Calculations on MoAl$_{2}$Cu$_{3}$ (C2) with HSE06 yield a calculated energy band gap of 0.0 eV.

Calculations on a (11-20)-oriented surface of La$_{4}$Te$_{3}$S (R-3m) (film 6.5 angstroms in thickness) with r2SCAN+rVV10 yield a calculated energy band gap of 0.0 eV.

As measured, Nb2SnO6 (C2/c) has a band gap of 2.3 eV. Calculations on Nb2SnO6 (C2/c) with r2SCAN+D3(BJ) yield a calculated energy band gap of 1.9 eV.

With r2SCAN, we obtain for a (11-20)-oriented surface of BaAgF$_{6}$ (R-3m) (film 7.5 angstroms in thickness) a calculated energy band gap of 0.0 eV.

Calculations on Mo$_{3}$N$_{2}$ (R-3c) with PBEsol yield a calculated energy band gap of 0.0 eV.

With r2SCAN, we obtain for the (010) surface of Ga2PSb (C2/m) (5.5 Å film) a calculated energy band gap of 0.0 eV.

Calculations on Au4In2Sb (R-3m) with HSE06 yield a calculated energy band gap of 0.0 eV.

Calculations on a (10-11) film of La3Y2 (about 9 Å thick ({733} on the underlying cubic axes), with Lu for the outermost Y) with HISS yield a calculated energy band gap of 0.0 eV.

As measured, bulk Ga2O3 (β, C2/m) has an optical gap of 4.55 eV (single crystal, (010) face, UV transmission). With r2SCAN+D3(BJ)-ATM, we obtain for the (010) surface of Ga2O3 (Pbcn) (7.5 Å film) a calculated energy band gap of 1.6 eV.

With PBEsol, we obtain for a (110)-cut slab of MgIr$_{8}$ (film thickness ~12 Å, {100}-oriented with respect to the parent cubic axes, Ru in place of the outermost Ir) a calculated energy band gap of 0.0 eV.

Calculations on the (100) surface of Ti5Pd (Cmmm) (8.7 Å film) with SG4 yield a calculated energy band gap of 0.0 eV.

Calculations on a (11-20)-oriented surface of Nb$_{4}$InC$_{2}$Bi (P-6m2) (film 8.1 angstroms in thickness) with HSE06 yield a calculated energy band gap of 0.0 eV.

Calculations on BeCu2I4 (I-42m) with HSE06 yield a calculated energy band gap of 3.7 eV.

With mBEEF, we obtain for the (11-20) surface of HgAsP (P3m1) (10.5 Å film) a calculated energy band gap of 0.0 eV.

Calculations on a (10-10)-oriented surface of Sc$_{2}$FeCo$_{3}$ (P6$_{3}$/mmc) (film 12.6 angstroms in thickness) with HSE06 yield a calculated energy band gap of 0.0 eV.

With HSE06, we obtain for CaSnGeP$_{2}$ (R3m) a calculated energy band gap of 0.3 eV.

Calculations on a (010)-oriented surface of Cs$_{2}$TlAs (P2$_{1}$/m) (film 5.0 angstroms in thickness) with TASK (remark: doubtful: the result may have an error that comes from the set-up or the analysis) yield a calculated energy band gap of 0.9 eV.

With HSE12s, we obtain for a (100)-oriented surface of Pt$_{2}$PdB (Cmcm) (film 6.7 angstroms in thickness) a calculated energy band gap of 0.0 eV.

With HSE06+D3(BJ), we obtain for ZrPt$_{2}$Se$_{4}$Te$_{2}$ (Cm) a calculated energy band gap of 0.4 eV.

Calculations on the (101) surface of Mn2Co4Ga2C (I4/mmm) (4.2 Å film) with HSE06 yield a calculated energy band gap of 0.0 eV.

With HSE06+D3, we obtain for YHBrI (P-3m1) a calculated energy band gap of 4.1 eV.

With PBEsol, we obtain for Nb$_{2}$V$_{2}$C$_{3}$ (C2/m) a calculated energy band gap of 0.0 eV.

With WC, we obtain for a (10-11)-oriented surface of 4H-Ge (P6$_{3}$/mmc) (film thickness: 4.2 Å, termination: H) a calculated energy band gap of 1.8 eV.

With mTASK, we obtain for a (10-10)-oriented surface of Sc$_{3}$Pt$_{2}$Ga$_{3}$ (P-62m) (film 18.3 angstroms in thickness) a calculated energy band gap of 0.0 eV.

Calculations on the (010) surface of K2HgSeTe (P21/m) (9.1 Å film) with HSE06 yield a calculated energy band gap of 2.6 eV.

With HSE06, we obtain for a (11-20)-oriented surface of CuSnSb (P3m1) (film 8.1 angstroms in thickness) a calculated energy band gap of 0.0 eV.

Calculations on TaSn$_{2}$ (P6$_{4}$22) with HSE06 yield a calculated energy band gap of 0.0 eV.

Calculations on a (100)-oriented surface of PuOBr (P4/nmm) (film 10.1 angstroms in thickness) with HSEsol (remark: doubtful) yield a calculated energy band gap of 2.4 eV.

With HSE06, we obtain for Al4Si (I4/m) a calculated energy band gap of 0.0 eV.

With HSE06, we obtain for a (001)-oriented surface of FeCo$_{3}$Ge (Cmcm) (film 4.0 angstroms in thickness) a calculated energy band gap of 0.0 eV.

With HSE06, we obtain for a (101)-oriented surface of V$_{8}$Ru (I4/mmm) (film 5.6 angstroms in thickness) a calculated energy band gap of 0.0 eV.

With LDA, we obtain for a (100)-cut slab of TaSiP (slab thickness of about 8 Å, surface indexed in the ordered cell) a calculated energy band gap of 0.0 eV.